Lattice constant c: theory against experiment

C14 TaMn2. Calculations give 7.731 Å with DFT-LDA, 7.925 Å with DFT (PBE) and 7.792 Å with DFT (PBEsol). Experiment gives 7.95 Å (C14).

chalcopyrite CuFeS2. Calculations give 10.4 Å with r2SCAN meta-GGA, 10.38 Å with DFT (PBE) and 10.16 Å with DFT (PBEsol). In the lab it is 10.422 Å (chalcopyrite, tetragonal, 300 K, powder neutron diffraction), 10.407 Å (α-chalcopyrite, tetragonal, powder, X-ray diffraction), 10.434 Å (chalcopyrite) and 10.409 Å (tetragonal).

Tl4CdI6 (P4/mnc). Calculations give 9.898 Å with PBE0, 9.448 Å with DFT-LDA and 9.931 Å with DFT (PBE). Experiment gives 9.595 Å (293 K, diffraction).

rhombohedral UCdO4. Calculations give 17.77 Å with DFT (PBEsol) and 17.64 Å with r2SCAN meta-GGA. In the lab it is 17.46 Å (α, powder diffraction).

CdCl2 (R-3m). Calculations give 20.09 Å with PBE0, 18.23 Å with r2SCAN meta-GGA and 19.63 Å with HSE06 hybrid DFT. Measurements give 17.46 Å (hexagonal) and 17.457 Å (CdCl2 type).

PrBi2O4I (P4/mmm). Calculations give 9.444 Å with DFT (PBEsol). Measurements give 9.619 Å (diffraction).

Ti5CuSb2 (I4/mcm). Calculations give 5.122 Å with r2SCAN meta-GGA. Measurements give 5.242 Å (powder, X-ray Rietveld refinement).

phenakite-type Li2MoO4. Calculations give 9.677 Å with DFT (PBE), 9.572 Å with HSE06 hybrid DFT and 9.551 Å with DFT (PBEsol). Measurements give 9.584 Å.

D019 MgCd3. Calculations give 4.998 Å with DFT (PBEsol) and 5.121 Å with DFT (PBE). Measurements give 5.05 Å (DO19), 5.045 Å (powder, 298 K, ordered, annealed and aged, X-ray diffraction) and 5.045 Å (D0_19).

LaAuIn (P-62m). Calculations give 4.309 Å with DFT (PBE) and 4.273 Å with DFT (PBEsol). In the lab it is 4.315 Å (Fe2P type, X-ray powder diffraction).

alpha-NaAlH4. Calculations give 10.75 Å with DFT (PBEsol), 11.04 Å with r2SCAN meta-GGA and 11.05 Å with HSE06 hybrid DFT. Measurements give 11.353 Å (scheelite type), 11.15 Å (tetragonal, powder, 8 K, neutron diffraction) and 11.346 Å.

LaRh6Ge4 (P-6m2). Calculations give 3.886 Å with r2SCAN meta-GGA. In the lab it is 3.873 Å (X-ray diffraction).